We ran PET-OMAD-S (machine-learned potential) on ZnKSb (P6$_{3}$mc, #186) and found that its cell volume per atom is 34 A^3/atom. Experimentally, ZnKSb (P63/mmc) has a volume of 31.24 Å³/atom (diffraction).